First-principles data

rhombohedral Al3TiO6 in R3 / PBE / density of states at the Fermi level: 0.514 states/eV per atom / spin polarisation near the Fermi level: 100 % / largest spin moment on one atom: 0.854 μB
monoclinic SnHgAl2 in Cm / vdW-DF2 / density of states at the Fermi level: 0.436 states/eV per atom
tetragonal CoMn in P4/mmm / LDA (VWN) / density of states at the Fermi level: 1.379 states/eV per atom / mean Fermi velocity: 3.067 10⁵ m/s / spin polarisation near the Fermi level: 4.00 % / largest spin moment on one atom: 0.465 μB
rhombohedral NbHfPb2O6 in R3m, at 9 GPa / PBEsol / density of states at the Fermi level: 0.387 states/eV per atom / enthalpy relative to the P4/mmm structure: 5.05 meV/atom
trigonal Mn2V in P-3m1 / RPBE / density of states at the Fermi level: 1.187 states/eV per atom / mean Fermi velocity: 3.255 10⁵ m/s
tetragonal Cr2YRbO6 in P4/mmm, -3.6% uniaxial strain along [100] / LDA / density of states at the Fermi level: 0.534 states/eV per atom / spin polarisation near the Fermi level: 89.02 % / largest spin moment on one atom: 1.844 μB
Pb3Sn in C2/m / PBE / density of states at the Fermi level: 0.514 states/eV per atom
monoclinic Al4Mg3 in C2/m, +2% biaxial strain in the (001) plane / LDA / density of states at the Fermi level: 0.402 states/eV per atom / energy relative to the unstrained cell: 3.995 meV/atom / mean in-plane stress, positive in tension: 1.543 GPa
fcc nickel / PBEsol / density of states at the Fermi level: 1.674 states/eV per atom / mean Fermi velocity: 2.902 10⁵ m/s / spin polarisation near the Fermi level: -80.49 % / largest spin moment on one atom: 0.628 μB [measured: ordered moment = 0.6 μB (for Ni, reduced to saturation at 0 K)]
SbVSe4 in P-6m2 / PBE+D3(BJ) (remark: doubtful) / density of states at the Fermi level: 0.374 states/eV per atom
ScTiN2 in P4/mmm / RPBE / density of states at the Fermi level: 0.305 states/eV per atom / mean Fermi velocity: 6.162 10⁵ m/s
orthorhombic lanthanum cobaltite (LaCoO3) in Imma, spins ferromagnetic / rSCAN / density of states at the Fermi level: 0.614 states/eV per atom / spin polarisation near the Fermi level: -63.04 % / largest spin moment on one atom: 1.620 μB
tetragonal Pd2CeSi2 in I4/mmm, -2.4% biaxial strain in the (001) plane, other dimensions held / PBEsol / density of states at the Fermi level: 1.076 states/eV per atom / energy relative to the unstrained cell: 19.00 meV/atom / mean in-plane stress, positive in tension: -7.874 GPa
NiAg in R-3m, +3% biaxial strain in the (11-20) plane, other dimensions held / PBEsol / density of states at the Fermi level: 1.099 states/eV per atom / mean Fermi velocity: 3.164 10⁵ m/s
trigonal B2NSb in P3m1, +2% biaxial strain in the (0001) plane / PBE+SOC / density of states at the Fermi level: 0.228 states/eV per atom
1T-niobium ditelluride in P-3m1 / r2SCAN / density of states at the Fermi level: 0.616 states/eV per atom / mean Fermi velocity: 4.827 10⁵ m/s